Na2Fe(SO4)2·4H2O [P21/c] | r2SCAN+U | stiffness coefficient c11 58.5 GPa | stiffness coefficient c12 25.9 GPa | stiffness coefficient c13 28.3 GPa | stiffness coefficient c22 56.8 GPa | stiffness coefficient c23 19.5 GPa | stiffness coefficient c33 73.6 GPa
MgPdAu [Cm] | r²SCAN | CIELAB lightness L* 81 | CIE 1976 a* coordinate 0.00 | colour coordinate b* 6 | C*_ab 6
Sr2InSe4 [P-1] | r2SCAN+rVV10 | effective mass of electrons along the crystallographic a axis 0.23 m_e | effective mass of electrons at an angle of 20° to [011̄] 6.9 m_e | effective mass of electrons at an angle of 5° to [011] 9.9 m_e
Ba2Pt3AuZn4 [P-4m2] | r²SCAN | hyperbolic spectral bandwidth Δ(ħω) 0.00 eV | mean imaginary dielectric constant ε₂ due to interband transitions at wavelengths of 800 to 2500 nm 38
In₂AlCrO₆ [R3] | HSE | calculated energy gap 3.46 eV
Pd2SnGe [Pmn21] | r²SCAN (remark: metallic, and in good metals electrons carry most of the heat) | K/μ 2.94 | speed of longitudinal sound waves 4.35 km s⁻¹ | shear-wave speed c_s 2.10 km s⁻¹ | v_m 2.37 km s⁻¹ | θ_D 270 K | theoretical minimum κ_L 0.70 W/m-K
Sc₂CoPt [P4/mmm] | r²SCAN | shear elastic modulus 60.8 GPa | elastic modulus 157 GPa | ν 0.29 | density 8.56 g/cm^3 | bulk modulus 126 GPa | universal anisotropic index 0.04
KPuS₂ [R3̄m] | r2SCAN+rVV10 | electron effective mass in the ab plane 7.5 m_e
Ba2BN2H [Pnma] | r²SCAN | H quadrupolar coupling magnitude 0.0045 MHz | maximum hydrogen nuclear quadrupole resonance (NQR) frequency 0.0044 MHz
Sr₂GeS₈O₂₈ [P2₁/c] | r²SCAN | n-type DOS effective mass 4.8 m_e | conduction-band effective DOS at 300 K 2.6e+20 cm^-3 | energy of the next conduction band above the lowest one 0.00 eV | m_h 13 m_e | m*_DOS,h 13 m_e | effective density of states in the valence band at 300 K 1.1e+21 cm^-3
Rb3Ti2Br9 [Cmc21] | r2SCAN+U+rVV10 | magnetization 0.053 T
C₉H₈N₄O₂S [P1̄] | r2SCAN+rVV10 | V/N 9.8 Å^3/atom [observed: volume 10.30 Å³/atom (120 K, diffraction)]
BaAc₂Tl₃ [P4/mmm] | r²SCAN | n(Ba 5p) per atom summed over filled states 5.9 | centre of gravity of the occupied Ba 5p states with respect to the Fermi energy -14.39 eV | n(Ac 6d) per atom summed over filled states 2.1 | centre of gravity of the occupied Ac 6d states with respect to the Fermi energy -2.33 eV | n(Ac 5f) per atom summed over filled states 0.3 | centre of gravity of the occupied Ac 5f states with respect to the Fermi energy -2.49 eV
Ti₅GaAl₄ [P4/mmm] | r²SCAN | DOS at the Fermi level 0.75 per eV per atom
K₂NpGeSe₄ [P2/m] | r2SCAN+rVV10 | maximum sphere-projected spin moment 3.08 μ_B
Tl₂TeBr₆ [P4/mnc] | r2SCAN+rVV10 shifted to the HSE06 gap | ordinary refractive index at 589 nm 2.68 | index of refraction for c-polarized light (589 nm) 2.69
Ta₂Nb₃C₄ [C2/m] | r²SCAN | Fermi-level DOS projected onto Ta 5d orbitals (per eV per Ta atom) 0.44 | Fermi-level DOS projected onto Nb 4d orbitals (per eV per Nb atom) 0.36 | Fermi-level DOS projected onto C 2p orbitals (per eV per C atom) 0.10
SrCdGa3 [I-4m2] | r²SCAN | mean atoms-in-molecules (AIM) basin volume for Sr 19.8 Å3 | mean atoms-in-molecules (AIM) basin volume for Cd 23.2 Å3 | mean atoms-in-molecules (AIM) basin volume for Ga 22.5 Å3
C14 PrMn₂ | r²SCAN | CIELAB lightness L* 81 | CIE 1976 a* coordinate 2 | colour coordinate b* 4 | C*_ab 4
Y₃Fe₇Al₂ [R3̄m] | r²SCAN | log-log slope of magnetic moment versus volume 0.96 | bulk modulus 93.9 GPa
UPtSn [F-43m] | r²SCAN | density 12.4 g/cm^3
FeCo₆Pt₁₂ [R3̄] | r²SCAN | mean atoms-in-molecules (AIM) basin volume for Fe 9.5 Å3 | mean atoms-in-molecules (AIM) basin volume for Co 10.1 Å3 | mean atoms-in-molecules (AIM) basin volume for Pt 16.4 Å3
UCoSn [P6̄2m] | r²SCAN | average Bader charge of U 1.21 e | average Bader charge of Co -0.83 e | average Bader charge of Sn -0.38 e
Ir2VAl [P4/mmm] | r²SCAN | density of states at the Fermi level with spin-orbit coupling 0.39 per eV per atom | cohesive energy including spin-orbit coupling 6.05 eV atom⁻¹
Sc8AsP3Se4 [R-3m] | r²SCAN | stiffness coefficient c11 174 GPa | stiffness coefficient c12 46.5 GPa | stiffness coefficient c13 57.4 GPa | stiffness coefficient c33 157 GPa | stiffness coefficient c44 73.7 GPa | stiffness coefficient c14 -17.5 GPa
LaAg₂PuO₂Te₂ [P4mm] | r²SCAN | average Bader charge of Ag 0.16 e | average Bader charge of La 2.02 e | average Bader charge of Pu 1.98 e | average Bader charge of O -1.35 e | average Bader charge of Te -0.81 e
FePd₃Zn₂ [P4/mmm] | r²SCAN | formation energy -0.42 eV atom⁻¹
AgHg₂Br₆ [C2/c] | r2SCAN+rVV10 | magnetic moment 0.00 Bohr magnetons per atom
In₂Ga [I4/mcm] | r²SCAN | B_0 46 GPa
anti-Ruddlesden-Popper Ca₄P₂O | r²SCAN | dE_g/dP -21.6 meV/GPa | calculated volumetric deformation potential of the energy gap 1.45 eV | calculated logarithmic volume derivative of the minimum direct bandgap 1.17 eV | bulk modulus 66.8 GPa
Ag₄Au₃In₂ [P1̄] | r²SCAN | mean imaginary dielectric constant ε₂ due to interband transitions at wavelengths of 800 to 2500 nm 44
SbAs3Te6 [P21/m] | r2SCAN+rVV10 | Sb-site V_zz 8.15 ×10²¹ V/m² | η_Q(Sb) 0.86 | Sb quadrupolar coupling magnitude 107 MHz | maximum antimony nuclear quadrupole resonance (NQR) frequency 28.9 MHz